Computed values

## rhombohedral ZrAl<sub>2</sub>B<sub>6</sub> [#166]
DFT-PBEsol results
calculated band gap: 0.00 eV

## hexagonal RuGa<sub>2</sub>Al<sub>6</sub> [#189]
TM results
density of states within about 0.2 eV of the Fermi level: 0.272 states/eV per atom

## rhombohedral ordered Cs<sub>0.5</sub>K<sub>0.5</sub>NbO<sub>3</sub> [#160]
r2SCAN+D3(BJ)-ATM results
energy of formation: -2.68 eV/atom

## PdAuNiSn [P3m1], on the lattice of InAuNiSn
SCAN results
density of states within about 0.2 eV of the Fermi level: 0.484 states/eV per atom
mean Fermi velocity: 4.847 10⁵ m/s

## rhombohedral MgAgCl<sub>3</sub> [#148]
LDA (VWN) results
remark: doubtful
hole mass (harmonic mean over directions): 2.023 m_e

## rhombohedral YZnPO [#166], shear strain of +6.75% between the [1-100] and [11-20] directions
hybrid DFT (HSE06) results
calculated smallest direct gap: 1.855 eV
energy relative to the unstrained cell: 14.54 meV/atom
shear stress: 4.169 GPa

## hexagonal CaAuSb [#186]
revTPSS results
density of states within about 0.2 eV of the Fermi level: 0.107 states/eV per atom

## SnSi [Amm2]
PET-MAD-S 1.6 (machine-learned potential) results
volume: 27.3 Å³/atom

## trigonal Hf<sub>2</sub>TaSe<sub>2</sub>Te<sub>4</sub> [#156]
rVV10 results
bulk modulus: 34 GPa

## AlNbO4 [I41md]
DFT-PBEsol results
remark: without LO-TO splitting
top optical phonon: 847 cm-1

## FePtMnNi5 [P4/mmm]
PBEsol+DMFT results
largest lasting moment of a d shell in the paramagnet: 3.600 μB
largest instantaneous moment of a d shell: 3.755 μB

## half-Heusler LuNiSb [F-43m]
DFT-PBEsol results
energy of formation: -0.90 eV/atom

## γ-TaNO, -4.5% strain applied along the [001] axis
DFT (r2SCAN) results
volume: 13.2 Å³/atom
measured: unstrained TaNO (C2/m): volume 13.51 Å³/atom (diffraction)

## tetragonal Li<sub>2</sub>Cu<sub>2</sub>TiS<sub>4</sub> [#121]
HISS results
calculated band gap: 3.11 eV

## monoclinic In<sub>3</sub>AsS<sub>3</sub> [#8]
DFT (r2SCAN) results
mean electron mass: 0.14 m_e

## TiRh4 [I4/mmm], on the lattice of CrRh4
DFT-PBEsol results
remark: without LO-TO splitting
top optical phonon: 270 cm-1